Computed values

1. Lu6O12U (space group R-3): r2SCAN+rVV10 bulk elastic modulus 160 GPa
2. MoTi2Zn (space group P4/mmm): DFT (r2SCAN) bulk elastic modulus 139 GPa
3. AgHg2InTe4 (space group I-4): r2SCAN+rVV10 bulk elastic modulus 44 GPa
4. Hf2OZr2 (space group P4/mmm): DFT (r2SCAN) bulk elastic modulus 138 GPa
5. Cd7Cs8F48In8W (space group Cm): DFT (r2SCAN) bulk elastic modulus 33 GPa
6. AsRbZn (space group P-6m2): r2SCAN+rVV10 bulk elastic modulus 37 GPa
7. Ca2TiWO6 (space group P21/c): r2SCAN+U bulk elastic modulus 187 GPa
8. BiLiS2 (space group R-3m): DFT (r2SCAN) bulk elastic modulus 46 GPa
9. Se4SnZr (space group P-3m1): r2SCAN+rVV10 bulk elastic modulus 34 GPa
10. Eu5O12Ru2 (space group C2/m): DFT (r2SCAN) bulk elastic modulus 144 GPa
11. BiBr4Li (space group P2/c): r2SCAN+rVV10 bulk elastic modulus 24 GPa
12. Ir2Pt (space group P-3m1): r2SCAN+rVV10 bulk elastic modulus 350 GPa
13. N2Zr3 (space group Fddd): r2SCAN+rVV10 bulk elastic modulus 196 GPa
14. AgPt5Si (space group P4/mmm): DFT (PBEsol) bulk elastic modulus 231 GPa
15. CuTe2Y (space group P3m1): r2SCAN+rVV10 bulk elastic modulus 57 GPa
16. black zinc diphosphide: r2SCAN+rVV10 bulk elastic modulus 78 GPa [experiment: bulk modulus 64.5 GPa (single crystal, ultrasonic velocities)]